When PbF4 (I4/mmm) is measured, a = 4.247, c = 8.028 Å.
Task: estimate the rev-vdW-DF2 result for PbF4 (I4/mmm) (remark: doubtful).
Answer: unit cell dimension c 8.001 angstrom

Experiment gives unstrained SrCuTeF (P4/nmm) a = 4.247, c = 9.2 Å (diffraction cell quoted from ICSD entry 183708).
Q: What does r²SCAN give for SrCuTeF (P4/nmm) (-2.4% uniaxial strain along [100])?
A: The unit cell dimension c is 9.347 angstrom, the density is 6.030 g/cm3, the mean NN distance is 2.564 angstrom, the shortest Cu nearest-neighbour distance is 2.644 angstrom, the longest Cu–neighbour distance in the first coordination sphere is 2.963 angstrom and the mean transverse strain ε$_{trans}$ is 0.772 %.

Task: estimate the PBEsol result for CsHF (No. 12) (remark: doubtful).
Answer: unit cell dimension c 8.420 angstrom and mean NN distance 1.971 angstrom

Q: What does r²SCAN give for TiPtNiZn (No. 119) (-0.75% uniaxial deformation along [100])?
A: The unit cell dimension c is 7.304 angstrom, the density is 11.28 g/cm3, the mean NN distance is 2.640 angstrom, the shortest Pt nearest-neighbour distance is 2.647 angstrom, the longest Pt–neighbour distance in the first coordination sphere is 2.720 angstrom and the mean transverse strain ε$_{trans}$ is 0.325 %.

Q: What does r²SCAN give for Ga$_{2}$SiS (No. 122) (-1% uniaxial deformation along [100])?
A: The unit cell dimension c is 11.27 angstrom, the density is 3.863 g/cm3, the mean NN distance is 2.389 angstrom, the shortest S nearest-neighbour distance is 2.438 angstrom, the longest S–neighbour distance in the first coordination sphere is 2.444 angstrom and the mean transverse strain ε$_{trans}$ is 0.337 %.

Task: estimate the r²SCAN result for In5GaS8 (I-4) (+1% uniaxial strain along [110]).
Answer: unit cell dimension c 7.862 angstrom, density 4.542 g/cm3, mean NN distance 2.466 angstrom, shortest Ga nearest-neighbour distance 2.323 angstrom, longest Ga–neighbour distance in the first coordination sphere 2.323 angstrom and mean transverse strain ε$_{trans}$ -0.240 %

Q: What does PBEsol give for Ba$_{2}$CuAuO$_{4}$ (No. 123) (under biaxial strain of -3% in the (100) plane)?
A: The unit cell dimension c is 8.851 angstrom, the density is 7.852 g/cm3, the mean NN distance is 2.106 angstrom, the shortest Cu nearest-neighbour distance is 1.843 angstrom, the longest Cu–neighbour distance in the first coordination sphere is 1.942 angstrom and the out-of-plane strain ε$_{⊥}$ for the (100) orientation is 2.193 %.

Q: What does r²SCAN give for AgTlGeF$_{6}$ (No. 149) (under biaxial strain of -3% in the (0001) plane) (remark: doubtful: two programs disagree under PBEsol)?
A: The unit cell dimension c is 5.645 angstrom.

Q: What does r²SCAN give for In$_{2}$Al$_{3}$N$_{5}$ (No. 166) (+1% uniaxial deformation along [11-20])?
A: The unit cell dimension c is 37.63 angstrom, the density is 6.292 g/cm3, the mean NN distance is 2.101 angstrom, the shortest In nearest-neighbour distance is 2.271 angstrom, the longest In–neighbour distance in the first coordination sphere is 2.283 angstrom and the mean transverse strain ε$_{trans}$ is -0.218 %.

Task: estimate the r²SCAN result for CsIF6 (R-3) (-1% biaxial strain in the (10-10) plane).
Answer: unit cell dimension c 8.123 angstrom, density 4.164 g/cm3, mean NN distance 2.135 angstrom, shortest F nearest-neighbour distance 1.997 angstrom, longest F–neighbour distance in the first coordination sphere 1.998 angstrom and out-of-plane strain ε$_{⊥}$ for the (10-10) orientation 0.462 %

Q: What does r²SCAN give for HgInPTe (R3m) (+3% biaxial strain in the (10-10) plane)?
A: The unit cell dimension c is 22.75 angstrom, the density is 6.322 g/cm3, the mean NN distance is 2.628 angstrom, the shortest P nearest-neighbour distance is 2.516 angstrom, the longest P–neighbour distance in the first coordination sphere is 2.649 angstrom and the out-of-plane strain ε$_{⊥}$ for the (10-10) orientation is -2.485 %.

Q: What does PBEsol give for HgP$_{2}$ (No. 12) (remark: doubtful)?
A: The unit cell dimension c is 7.804 angstrom and the interaxial angle β in the conventional cell is 101.3 °.

Experimentally, unstrained Cu2ZnGeS4 (I-4) has a = 5.342, c = 10.51 Å (X-ray diffraction). Experimentally, unstrained Cu2ZnGeS4 (tetragonal) has a density of 4.3561 g/cm³ (from lattice parameters, X-ray).
Q: What does HSE06 give for kesterite Cu2ZnGeS4 (I-4) (+2% biaxial strain in the (100) plane)?
A: The unit cell dimension c is 10.77 angstrom, the density is 4.244 g/cm3, the mean NN distance is 2.286 angstrom, the shortest S nearest-neighbour distance is 2.249 angstrom, the longest S–neighbour distance in the first coordination sphere is 2.358 angstrom and the out-of-plane strain ε$_{⊥}$ for the (100) orientation is -2.325 %.

Q: What does r²SCAN give for Sb4AlNAs4 (I-4) (+0.5% uniaxial strain along [110])?
A: The unit cell dimension c is 7.264 angstrom, the density is 5.498 g/cm3, the mean NN distance is 2.349 angstrom, the shortest As nearest-neighbour distance is 2.453 angstrom, the longest As–neighbour distance in the first coordination sphere is 2.685 angstrom and the mean transverse strain ε$_{trans}$ is -0.133 %.

Q: What does r²SCAN give for In3NAs2 (P3m1) (-1% biaxial strain in the (10-10) plane)?
A: The unit cell dimension c is 9.971 angstrom, the density is 5.951 g/cm3, the mean NN distance is 2.395 angstrom, the shortest In nearest-neighbour distance is 2.156 angstrom, the longest In–neighbour distance in the first coordination sphere is 2.622 angstrom and the out-of-plane strain ε$_{⊥}$ for the (10-10) orientation is 1.067 %.

When unstrained BaO2 (C11, tetragonal, I4/mmm) is measured, a = 3.816, c = 6.851 Å.
Q: What does HSE06 give for tetragonal BaO2 (I4/mmm) (-0.75% uniaxial strain along [110]) (remark: doubtful: two programs disagree under PBEsol)?
A: The unit cell dimension c is 6.869 angstrom.

Task: estimate the r²SCAN result for CaCuF$_{6}$ (No. 148).
Answer: unit cell dimension c 14.20 angstrom, density 3.503 g/cm3, mean NN distance 1.876 angstrom, shortest Cu nearest-neighbour distance 1.817 angstrom and longest Cu–neighbour distance in the first coordination sphere 1.817 angstrom

As measured, GeS2O8 (phase not stated) has a density of 3.92 g/cm³.
Task: estimate the r2SCAN+D3(BJ) result for GeS$_{2}$O$_{8}$ (No. 12).
Answer: unit cell dimension c 4.445 angstrom, density 3.184 g/cm3, mean NN distance 1.517 angstrom, interaxial angle β in the conventional cell 97.57 ° and average distance between S and its 4 nearest neighbours 1.497 angstrom

Task: estimate the r²SCAN result for CrCu$_{4}$ (No. 12).
Answer: unit cell dimension c 10.65 angstrom, density 8.881 g/cm3, mean NN distance 2.499 angstrom and average distance between Cr and its 12 nearest neighbours 2.543 angstrom

When unstrained ZnGeAs2 (I-42d) is measured, a = 5.671, c = 11.153 Å (experimental value quoted from earlier work). When unstrained ZnGeAs2 (chalcopyrite, I-42d) is measured, the density is 5.327 g/cm³ (X-ray).
Task: estimate the HSE06 result for chalcopyrite ZnGeAs$_{2}$ (-1% uniaxial deformation along [100]).
Answer: unit cell dimension c 11.25 angstrom, density 5.265 g/cm3, mean NN distance 2.446 angstrom, shortest Zn nearest-neighbour distance 2.464 angstrom, longest Zn–neighbour distance in the first coordination sphere 2.465 angstrom and mean transverse strain ε$_{trans}$ 0.313 %

Q: What does r²SCAN give for HfZrGe$_{2}$O$_{8}$ (No. 119) (under biaxial strain of -1.5% in the (100) plane)?
A: The unit cell dimension c is 6.173 angstrom, the density is 6.563 g/cm3, the mean NN distance is 1.790 angstrom, the shortest Zr nearest-neighbour distance is 2.092 angstrom, the longest Zr–neighbour distance in the first coordination sphere is 2.297 angstrom and the out-of-plane strain ε$_{⊥}$ for the (100) orientation is 0.921 %.

Task: estimate the PBEsol result for Mn$_{3}$Pt$_{2}$ (No. 123) (-2% uniaxial deformation along [100]) (remark: not the ground state; doubtful).
Answer: unit cell dimension c 17.55 angstrom, density 13.65 g/cm3, mean NN distance 2.608 angstrom, shortest Pt nearest-neighbour distance 2.659 angstrom, longest Pt–neighbour distance in the first coordination sphere 2.791 angstrom and mean transverse strain ε$_{trans}$ 0.622 %

Task: estimate the r²SCAN result for CsKC$_{8}$N$_{6}$ (No. 8) (remark: doubtful: two programs disagree under PBEsol).
Answer: unit cell dimension c 4.081 angstrom and average distance between K and its 7 nearest neighbours 2.955 angstrom

Q: What does r2SCAN+D3(BJ) give for GaBNAs (No. 187) (remark: doubtful: two programs disagree under rev-vdW-DF2)?
A: The unit cell dimension c is 6.910 angstrom.